At the r2SCAN level, RbFeCl3 in Pm-3m (+0.75% [001] uniaxial strain) (remark: doubtful: the cell isn't fully relaxed) shows a DOS near E_F (about ±0.4 eV) of 0.329 states/eV per atom, a highest spin moment of any atom of 3.530 μ_B, a strain energy of -47.68 meV/atom and a uniaxial stress (tension positive) of 0.865 GPa. In the lab, unstrained RbFeCl3 (P63/mmc) shows an ordered moment of 2 μB (for Fe, 1.6 K, neutron powder diffraction). At the r2SCAN level, ZrCd2 in I4_1/amd shows a DOS near E_F (about ±0.4 eV) of 0.853 states/eV per atom. At the rev-vdW-DF2 level, V2Pt2Se5Te3 in P3m1 (AFM stacking of FM (0001) layers) shows a DOS near E_F (about ±0.4 eV) of 0.550 states/eV per atom, a highest spin moment of any atom of 1.481 μ_B and an energy difference E − E_FM (reference initialized as FM) of 0.21 meV per V atom. According to PBEsol, BaCu2S4 in I4_1/a (remark: doubtful: it relaxed to a cell whose proportions differ from the given one's by over 8%) has a DOS near E_F (about ±0.4 eV) of 0.377 states/eV per atom. According to PBEsol, MnH2 in I4/mmm (at a pressure of 5 GPa) (remark: not the ground state) has a DOS near E_F (about ±0.4 eV) of 0.729 states/eV per atom, a highest spin moment of any atom of 1.980 μ_B and a local orbital moment on the most magnetic species of 0.013 μ_B. According to optB88-vdW, CoNi6AgAl8 in Cmmm has a DOS near E_F (about ±0.4 eV) of 0.430 states/eV per atom, a degree of spin polarisation around E_F of -1.19 % and a highest spin moment of any atom of 0.183 μ_B. According to PBEsol, NbCrMo2C2N2 in P-3m1 (-1.5% uniaxial strain along [11-20]) has a DOS near E_F (about ±0.4 eV) of 0.389 states/eV per atom, a strain energy of 3.368 meV/atom and a uniaxial stress (tension positive) of -7.411 GPa. According to PBEsol, Ga7N2As3Sb2 in R3m (at a pressure of 0.5 GPa) has a DOS near E_F (about ±0.4 eV) of 0.160 states/eV per atom.